Ag2HgSnSTe3 [Cm] / PBEsol0 (remark: doubtful) / calculated smallest direct gap: 0.926 eV
I1 Na1 O3 [R3m] / DFT-PBEsol / calculated smallest direct gap: 1.362 eV
Li3 O4 V1 [P2/c], -1% uniaxial strain along [010] / DFT (LDA) / calculated smallest direct gap: 2.393 eV; vs measured: unstrained Li3 O4 V1 (Pmn21): optical gap = 3.87 eV (single crystal, UV-visible transmission edge)
ordered SnSe0.75Te0.25, 2D sheet, +0.75% biaxial strain in its plane / DFT-r2SCAN / calculated smallest direct gap: 1.429 eV
Al4 Ge1 O4 [Cmc2_1] / r²SCANh / calculated smallest direct gap: 3.605 eV / median of the energy distribution of optical transitions: 7.089 eV
CO2 phase III, at 2 GPa / BEEF-vdW / calculated smallest direct gap: 7.211 eV
ordered Ga0.5Al0.5N [Cm], -2.4% biaxial strain in the (001) plane, other dimensions held / HSE06@PBE / calculated smallest direct gap: 4.656 eV
NaLi3Au4Br8 [R-3m], +1.2% biaxial strain in the (0001) plane / DFT-PBEsol / calculated smallest direct gap: 2.609 eV
C6H4F8N2O6 [P-1] / evGW@r²SCAN / calculated smallest direct gap: 10.47 eV
Li4SnS4 [I-42m] / DD-RSH-CAM / calculated smallest direct gap: 4.663 eV; vs measured: Li4SnS4 (orthorhombic, Pnma): band gap = 3.54 eV
C2H3P [Cmc2_1] / HSE12 / calculated smallest direct gap: 5.003 eV
C4H9PO4S [Pc], +3% uniaxial strain along [001] / r²SCAN+rVV10 / calculated smallest direct gap: 4.411 eV